Calculated properties

## FeLi$_2$Te$_2$ (P$\bar{4}$m2, No. 115), antiferromagnetic order between adjacent (001) planes
DFT-PBE results
average DOS within approximately ±0.4 eV of the Fermi level: 0.672 states/eV per atom
maximum local spin moment: 3.276 μB
total energy with respect to the ferromagnetically initialised solution: -13.41 meV per Fe atom

## B1 hafnium mononitride, +3.6% (111) biaxial strain, out-of-plane dimension fixed
PET-OMat-S (machine-learned potential) results
E$_{strain}$: 50.21 meV atom⁻¹
average in-plane stress (tensile positive): 17.91 GPa

## MnNBr (Cmmm, No. 65), at a pressure of 6 GPa
revPBE results
net spin moment: 0.94 μ_B/atom

## Pd2In3 (P-3m1)
PET-MAD-S 1.6 (machine-learned potential) results
formation enthalpy: -0.56 eV per atom
experiment: formation enthalpy -285 kJ/mol (300 K, high-temperature direct drop calorimetry)

## CoFeNi$_2$ (Pmm2, No. 25)
PET-OMat-S (machine-learned potential) results
bulk modulus B: 65 GPa

## AgKTe (P4/nmm, No. 129)
DFT-PBEsol results
formation enthalpy: -0.59 eV per atom

## Al$_2$RhRu (Fm$\bar{3}$m, No. 225)
MACE-MPA-0 (machine-learned potential) results
remark: without LO-TO splitting
top zone-centre optical mode: 319 1/cm

## Al$_4$ZnCdO$_8$ (F$\bar{4}$3m, No. 216), uniaxially strained by +4.5% along [110]
MACE-MPA-0 (machine-learned potential) results
volume per atom: 10.4 Å3/atom